Simulation summary

Formula	Symmetry	Case	Functional	Result	experimental value
Hf2NbO8Ti	No. 35	-	r²SCAN	largest atomic spin magnetic moment 0.373 μ_B	-
Al2F6KMo	No. 225	-	GGA-PBE	largest atomic spin magnetic moment 2.504 μ_B	-
BaMnSb2	I4/mmm	-	GGA-PBEsol	largest atomic spin magnetic moment 3.615 μ_B	ordered moment 3.95 μB (for Mn, at 4 K, by neutron diffraction, on a single crystal)
tapiolite-(Mn) (MnO6Ta2)	-	-	r²SCAN	largest atomic spin magnetic moment 4.360 μ_B	-
Ba3F2O5V2	No. 139	-	r²SCAN	largest atomic spin magnetic moment 1.720 μ_B	-
rutile CoF2	-	ε_biax = -0.8% in the (001) plane	r²SCAN+rVV10	largest atomic spin magnetic moment 2.603 μ_B; energy relative to the unstrained structure 0.707 meV/atom; half-trace of the in-plane stress tensor (compression negative) -1.262 GPa	unstrained CoF2 (P42/mnm): ordered moment 2.57 μB (for Co, at a low temperature)
CuF8Na4Pd	No. 2	ε_biax = -1.2% in the (001) plane	r²SCAN	largest atomic spin magnetic moment 0.765 μ_B; energy relative to the unstrained structure 0.916 meV/atom; half-trace of the in-plane stress tensor (compression negative) -1.001 GPa	-
Na2VO3	Cmc21	on the lattice of Na2SiO3	r²SCAN0	largest atomic spin magnetic moment 0.996 μ_B	-